First-principles data

When C2 Cl16 Si6 in #2 (at 4.5 GPa) is calculated with r2SCAN+rVV10, the volume is 20.3 A^3/atom. We ran DFT-HSE06 on Ni1 Pt5 in #123 (no spin) and found that its theoretical band gap is 0.00 eV. When Bi1 Lu1 O4 in #88 is calculated with DFT-HSE06, the electron band mass is 0.33 m_0. When Pt5S3Se6Te in P3m1 (+0.75% biaxial strain in the (0001) plane) is calculated with HSE06+D3(BJ), the density of states within about 0.4 eV of the Fermi energy is 0.195 states/eV per atom. We ran rSCAN on Co1 Ge1 Mn2 in #216 and found that its density of states within about 0.2 eV of the Fermi energy is 0.502 states/eV per atom, its average band velocity magnitude at EF is 3.937 10⁵ m/s, its spin polarisation in the vicinity of the Fermi level is -26.83 % and its highest spin magnetic moment among all atomic sites is 3.775 Bohr magnetons. We ran DFT (LDA) on Cu1 In1 Te2 in #31 (+3% biaxial strain in the (001) plane) and found that its theoretical band gap is 0.00 eV. When unstrained Cu1 In1 Te2 (I-42d) is measured, the band gap is 1.06 eV. We ran r2SCAN+rVV10 on Rn in Im-3m and found that its theoretical band gap is 5.37 eV. When cubic Laves phase LaAl₂ is calculated with DFT-r2SCAN, the theoretical band gap is 0.00 eV. Experimentally, it has a band gap of 0 eV (a metal, no gap). When He in Im-3m is calculated with rVV10 (remark: doubtful: two programs disagree under rVV10), the volume is 15.1 A^3/atom. We ran DFT (LDA) on B2 HfIr in Pm-3m and found that its density of states within about 0.2 eV of the Fermi energy is 0.863 states/eV per atom and its average band velocity magnitude at EF is 6.101 10⁵ m/s. When Co8 Ga1 Ni1 W2 in #156 is calculated with PBEsol+DMFT, the theoretical band gap is 0.00 eV. We ran PET-OMat-S (machine-learned potential) on Ba1 Ga2 In1 Mg1 in #22 and found that its volume is 26.2 A^3/atom. We ran DFT-r2SCAN on Ba3 Co1 Nb2 O9 in #164 (+2.25% shear strain between [0001] and [11-20]) and found that its highest spin magnetic moment among all atomic sites is 2.698 Bohr magnetons. In experiments on unstrained Ba3 Co1 Nb2 O9 (P-3m1), the ordered moment is 1.02 μB (for Co, 0.244 K, neutron powder diffraction). When H6 Mg1 Sr2 in #164 (-1% uniaxial strain along [11-20]) is calculated with DFT-HSE06 (remark: doubtful), the electron band mass is 0.40 m_0. When F1 O4 Rb3 in #139 is calculated with WC (remark: doubtful: it includes the strain energy of another functional's geometry), the formation energy is -1.40 eV per atom. We ran SG4 on Hg3 Se4 Te2 Zn3 in #8 (+0.8% biaxial strain in the (100) plane) and found that its volume is 27.6 A^3/atom. We ran DFT (LDA) on Al1 C2 Nb1 in #123 and found that its density of states within about 0.2 eV of the Fermi energy is 0.231 states/eV per atom and its average band velocity magnitude at EF is 4.819 10⁵ m/s. When Ag1 Au1 B2 O4 in #5 is calculated with r2SCAN+D3(BJ), the volume is 12.5 A^3/atom. We ran HSE06+D3 on Bi1 F6 N1 S2 in #65 (remark: doubtful) and found that its electron band mass is 1.22 m_0. We ran DFT-PBEsol on Se1 Te5 Y4 in #12 (-1.2% biaxial strain in the (010) plane) and found that its volume is 31.6 A^3/atom. When Ga2 Pd5 Sr1 in #71 (-2.4% biaxial strain in the (100) plane) is calculated with r2SCAN+D3(BJ), the density of states within about 0.2 eV of the Fermi energy is 0.270 states/eV per atom. When Lu1 Pd1 Sn2 in #129 is calculated with PET-OMat-S (machine-learned potential), the isotropic shear modulus μ (Hill approximation) is 26.36 GPa, the E_VRH is 69.85 GPa, the elastic stiffness coefficient c11 is 94.84 GPa, the elastic stiffness coefficient c12 is 46.45 GPa, the elastic stiffness coefficient c13 is 52.13 GPa and the elastic stiffness coefficient c33 is 110.6 GPa. We ran RPA@r2SCAN on Li5 O1 P1 in #123 and found that its formation energy is -1.17 eV per atom. When FeCu2Au in R-3m is calculated with PET-OMat-S (machine-learned potential) (remark: without LO-TO splitting), the highest Γ-point phonon frequency is 257 1/cm. When Ge2 Mo1 in #180 is calculated with DFT-r2SCAN, the lattice parameter a is 4.806 angstrom, the c-axis lattice parameter is 6.765 angstrom, the density is 8.882 g/cm3, the mean nearest-neighbour (NN) spacing is 2.647 angstrom, the d_min(Mo–first shell) is 2.648 angstrom and the distance from molybdenum to the furthest atom in its first coordination sphere is 2.776 angstrom. As measured, Ge2 Mo1 (β, MoSi2 type, I4/mmm) has a density of 8.91 g/cm³ (X-ray). We ran r2SCAN+D3(BJ) on Nb1 S7 Se1 W3 in #156 (+0.75% biaxial strain in the (0001) plane) and found that its lattice parameter a is 3.251 angstrom, its c-axis lattice parameter is 24.65 angstrom, its density is 6.976 g/cm3, its mean nearest-neighbour (NN) spacing is 2.437 angstrom, its d_min(S–first shell) is 2.412 angstrom and its distance from sulfur to the furthest atom in its first coordination sphere is 2.452 angstrom. We ran DFT-HSE06 on C2 Mn6 O1 in #65 and found that its net spin moment is 2.31 Bohr magnetons per atom. When Hg2 Mg1 Te3 in #9 is calculated with DFT-HSE06, the formation energy is -0.52 eV per atom. We ran HSE12 on Ag1 Ca2 Pd2 in #15 and found that its volume is 22.2 A^3/atom. When Bi1 S4 Tl2 Y1 in #2 is calculated with TASK, the density of states within about 0.4 eV of the Fermi energy is 0.265 states/eV per atom. When As1 Na3 Se3 in #161 is calculated with DFT-r2SCAN, the volume is 25.0 A^3/atom. We ran DFT-r2SCAN on Bi3 O9 Ru2 Sc1 in #12 (at 20 GPa) and found that its volume is 11.8 A^3/atom.